Simulation summary

When GaAs (F-43m) is measured, the band gap is 1.43 eV (bulk). Calculations on wurtzite GaAs with PBE0@PBE yield a calculated E_g (direct) of 1.872 eV.
With GFN1-xTB (tight binding), we obtain for InGaN2 (space group P3m1) a single-crystal elastic constant C44 of 31.31 GPa, a VRH Poisson's ratio of 0.309, a calculated Vickers hardness (empirical relation) of 5.688 GPa, a speed of sound (longitudinal, polycrystalline) of 4.812 km/s, a polycrystalline shear wave velocity of 2.529 km/s and a Θ_D (elastic) of 341.5 K.
Calculations on Ge11Si3 (space group No. 8) with PET-OMAD-S (machine-learned potential) yield a bulk modulus K of 69 GPa.
With rev-vdW-DF2, we obtain for SnSSe (space group No. 156) (P3m1 order with 10% unlike pairs) a ΔE_f of -0.42 eV/atom.
Calculations on In2GaAlO6 (space group P-6m2) with PBE+D3 (remark: doubtful: it includes the strain energy of another functional's geometry) yield a ΔE_f of -2.02 eV/atom.
Calculations on Ge2As2S2Te3 (space group No. 8) (on the lattice of Ge2Sb2S2Te3) with PBE (remark: doubtful: the gap is so narrow that the bands may be crossed or inverted) yield a calculated bandgap energy of 0.14 eV.
With PET-OMat-S (machine-learned potential), we obtain for Ba2NbTiO6 (space group P4/mmm) (+6.75% shear strain between [100] and [001]) a lowest Γ-point phonon frequency excluding acoustic modes (imaginary reported as negative) of -95.28 1/cm.
Calculations on TaCrN2 (space group No. 44) with MACE-MPA-0 (machine-learned potential) yield a ΔE_f of -0.76 eV/atom.
Calculations on a two-dimensional (2D) nanosheet of SnGeBi4Se8 with PBEsol yield an electron affinity χ of 5.02 eV.
With PBE+D3(BJ), we obtain for HfVS4 (space group P-3m1) (+1% biaxial strain in the (0001) plane) a unit-cell parameter a of 3.467 Å, a c of 22.15 Å, a volumetric mass density of 5.151 g/cm3, an avg. NN distance r_NN of 2.456 Å, a minimum first-shell distance around S of 2.402 Å and a longest center-to-vertex distance in the S coordination polyhedron of 2.509 Å.
Calculations on HfZr (space group Cm) (on the lattice of HfTi) with PBE yield a mean density of states in a window of roughly ±0.2 eV centred on E_F of 0.837 states/eV per atom.
With MACE-MPA-0 (machine-learned potential), we obtain for Si2Bi2O (space group No. 139) (remark: without LO-TO splitting) a maximum zone-center phonon frequency (no LO-TO splitting) of 974 1/cm.
With PET-OMat-S (machine-learned potential), we obtain for In2Ga2As3P (space group No. 156) a ΔE_f of -0.26 eV/atom.
With SevenNet-l3i5 (machine-learned potential), we obtain for FeNi3B3 (space group No. 9) an average volume per atom of 8.6 Å3/atom.
With PBE, we obtain for Sc2YAlO6 (space group No. 8) (remark: doubtful) a direction-averaged hole mass m_h (harmonic mean) of 1.232 m0.
With LDA, we obtain for InBPAs (space group No. 156) (+1.6% biaxial strain in the (10-10) plane) an average volume per atom of 18.9 Å3/atom.
With PBEsol, we obtain for Zn2Sn3O8 (space group C2/m) (at 1.5 GPa) an effective mass of electrons of 0.23 m0.
Calculations on ZnCdNi4O8 (space group No. 216) (spins ferromagnetic) with PBEsol yield a unit-cell parameter a of 8.310 Å, a volumetric mass density of 6.256 g/cm3 and an avg. NN distance r_NN of 1.954 Å.
With PET-OMAD-S (machine-learned potential), we obtain for SnPtS2Te2 (space group No. 10) an average volume per atom of 23.6 Å3/atom.
Calculations on Sn2Ge2SSe3 (space group Pm) with r2SCAN (remark: doubtful: it includes the strain energy of another functional's geometry) yield a ΔE_f of -0.32 eV/atom.
In the lab, MgZn3O4 (alloy, P63mc) shows a band gap of 3.83 eV (film, optical absorption). Calculations on MgZn3O4 (space group P3m1) (-0.8% biaxial strain in the (0001) plane) with HSE06@PBE yield a calculated E_g (direct) of 2.994 eV.
With MACE-MPA-0+D3(BJ) (machine-learned potential), we obtain for CuAsBr4 (space group No. 12) (at 1 GPa) a lowest Γ-point phonon frequency excluding acoustic modes (imaginary reported as negative) of -30.53 1/cm.
With PBE, we obtain for NiAs-type BiNi an average volume per atom of 19.8 Å3/atom.
Calculations on zinc-blende InAs (space group F-43m) (-1% uniaxial strain along [001]) with PET-OMAD-S (machine-learned potential) yield an energy difference ΔE with respect to the unstrained lattice of 0.400 meV atom⁻¹ and a uniaxial stress (+ tensile, − compressive) of -0.448 GPa.